Simulation summary

1. hexagonal YTaN2 (P6_3/mmc): DFT (PBEsol) volume 12 Å³ per atom
2. orthorhombic YCuS2 (P2_12_12_1): DFT (r2SCAN) volume 20 Å³ per atom [expt.: YCuS2 (Pnma): volume 21.06 Å³/atom (diffraction)]
3. orthorhombic Rb4K8SbAsBi2 (Imm2): DFT (PBEsol) volume 44 Å³ per atom
4. orthorhombic Mo2SSe3 (Pmn2_1): rVV10 volume 21 Å³ per atom
5. trigonal SrBeSbH (P3m1): DFT (r2SCAN) volume 19 Å³ per atom
6. orthorhombic Au3AgIn3Sn (Pmm2): DFT (PBEsol) volume 21 Å³ per atom
7. KCO (I4/mmm): DFT (r2SCAN) volume 16 Å³ per atom
8. trigonal Cs3RbNa2As2 (P3m1): DFT (PBEsol) volume 38 Å³ per atom
9. tetragonal Li3PSe4 (I-42m): DFT (PBEsol) volume 22 Å³ per atom
10. orthorhombic Mo3Ag (Cmmm): r2SCAN+rVV10 volume 16 Å³ per atom
11. Sr3Zn3Ga (P-1): PET-MAD-S 1.6 (machine-learned potential) volume 28 Å³ per atom
12. Cd3ZnS3Se (Pmm2): DFT (r2SCAN) volume 25 Å³ per atom
13. cubic La4PoTe3 (Pm-3m): DFT (PBEsol) volume 33 Å³ per atom
14. Fe4Si7Ge (Imm2): PET-OMat-S (machine-learned potential) volume 15 Å³ per atom
15. orthorhombic Ta2CoIrGe2 (Pmc2_1): DFT (r2SCAN) volume 15 Å³ per atom
16. NaCl-type GaP: DFT (PBEsol) volume 16 Å³ per atom [expt.: GaP (F-43m): volume 20.24 Å³/atom (diffraction)]
17. monoclinic Sc3ZrO6 (P2_1/m): MACE-MPA-0 (machine-learned potential) volume 11 Å³ per atom
18. monoclinic Sb2SeTe2 (P2/m): PET-OMAD-S+D3(BJ) (machine-learned potential) volume 28 Å³ per atom [expt.: Sb2SeTe2 (R-3m): volume 30.32 Å³/atom (302 K, diffraction)]
19. Mg4Te3S (Cm): hybrid DFT (HSE06) volume 31 Å³ per atom
20. monoclinic SnGeSSe3 (P2_1/m): DFT-LDA volume 22 Å³ per atom
21. orthorhombic Ag3Cu7 (Pmmm): DFT (r2SCAN) volume 13 Å³ per atom
22. MnV4PtC2 (Immm): MACE-MPA-0 (machine-learned potential) volume 11 Å³ per atom
23. Bi3InSe6 (P21/m): DFT (PBEsol) volume 30 Å³ per atom
24. ZnCdSb2Te4Cl2 (C2/m): DFT (PBEsol) volume 29 Å³ per atom